Crystal	Space group	System	Theory	Bulk modulus [GPa]	experimental value
tetragonal Zr2Co	I4/mcm	non-spin-polarized	DFT (r2SCAN)	121	Zr2Co (tetragonal CuAl2-type, I4/mcm): bulk modulus 100 GPa (303 K, high-pressure synchrotron XRD)
ZrSe	P63/mmc	no spin	DFT (r2SCAN)	117	-